Calculated properties

## ordered Ga0.25Al0.75N in P-4m2, at 10 GPa
HSE06@PBE results
calculated band gap: 4.56 eV
expt.: Ga0.25Al0.75N (alloy, wurtzite, P63mc): band gap 5.25 eV (film, 300 K, deep-UV photoluminescence)

## ordered Hg0.5Zn0.5Te in R3m, +1.2% biaxial strain in the (11-20) plane
Stillinger-Weber (force field) results
lowest optical phonon at the zone centre (negative if imaginary): 45.50 cm⁻¹

## ZrCdMgGeO6 in R3
PBE results
mean electron mass: 0.36 electron masses

## BiSbSe3 in Pnma
HSE06@PBE results
calculated band gap: 1.29 eV

## ordered Al0.5InGa0.5O3 in R3
PBE0 results
calculated band gap: 4.29 eV

## ordered Cd0.5Mg0.5S0.5Se0.5 in P3m1, +1% uniaxial strain along [1-100]
r2SCAN results
calculated band gap: 1.66 eV

## ordered Mg0.25Cd0.5Zn0.25Te in P3m1
HSE06@PBE results
calculated smallest direct gap: 1.798 eV

## Li2TaNbO6 in R3
MS2 results
calculated band gap: 4.37 eV

## 1T-titanium ditelluride in P-3m1
r2SCAN+D3(BJ) results
density of states within about 0.2 eV of the Fermi level: 0.418 states/eV per atom
mean Fermi velocity: 4.054 10⁵ m/s

## ordered GeSe0.5Te0.5, two-dimensional structure, -2% uniaxial strain in its plane, at right angles to a shortest lattice vector
r2SCAN+rVV10 results
mean electron mass: 0.13 electron masses

## ordered In0.5Ga0.5S, two-dimensional structure
PBE0@PBE results
remark: doubtful
ionization potential: 7.14 eV

## C15 Zn2Hf in Fd-3m
PBE results
lowest optical phonon at the zone centre (negative if imaginary): 88.43 cm⁻¹

## VKRbO3 in Cmcm
PBE+U results
net moment: 0.17 μB per atom

## InAlO3 in R3c
PBE+D3 results
mean electron mass: 0.28 electron masses

## AuCu3-type Sn3Th in Pm-3m
PET-MAD-S 1.6 (machine-learned potential) results
lowest optical phonon at the zone centre (negative if imaginary): 64.63 cm⁻¹

## CaMg9Co2 in P6/mmm, +1.6% uniaxial strain along [1-100]
CHGNet 0.3.0 (machine-learned potential) results
volume: 22.0 Å³ per atom

## V3Ag2S6Te in P-62m
r2SCAN results
lattice constant a: 5.532 Å
lattice constant c: 8.038 Å
density: 5.368 g/cm³
mean distance to the nearest neighbour: 2.399 Å
expt.: a = 5.535, c = 8.025 Å (293 K, diffraction)

## HgCd5Te6 in P3m1
Stillinger-Weber (force field) results
volume: 33.9 Å³ per atom

## rock-salt silver chloride, +1.6% biaxial strain in the (111) plane
GFN1-xTB (tight binding) results
lowest optical phonon at the zone centre (negative if imaginary): 114.7 cm⁻¹

## Sn3S2Se4 in P-3m1, P-3m1 order with 33% unlike pairs
LDA results
remark: doubtful: it includes the strain energy of another functional's geometry
energy relative to the P3m1 order: 0.233 meV/atom

## hexagonal-diamond Ge in P63/mmc
r2SCAN results
remark: doubtful: the gap is so narrow that the bands may be crossed or inverted
calculated band gap: 0.10 eV

## SiSe2 (silicon diselenide) in P3121
PBEsol results
density: 4.161 g/cm³
mean distance to the nearest neighbour: 2.303 Å
lattice constant a: 5.978 Å
lattice constant c: 7.198 Å
mean distance from the Se site to its 2 nearest neighbours: 2.305 Å
expt.: SiSe2 (Ibam): density 3.65 g/cm³

## cubic perovskite barium zirconate
r2SCAN results
volume: 14.9 Å³ per atom
expt.: volume 14.73 Å³/atom (diffraction)

## spinel cadmium aluminum selenide
PBE results
Poisson's ratio (Hill average): 0.320
longitudinal speed of sound in a polycrystal: 4.490 km/s
transverse speed of sound in a polycrystal: 2.309 km/s
elastic Debye temperature: 268.7 K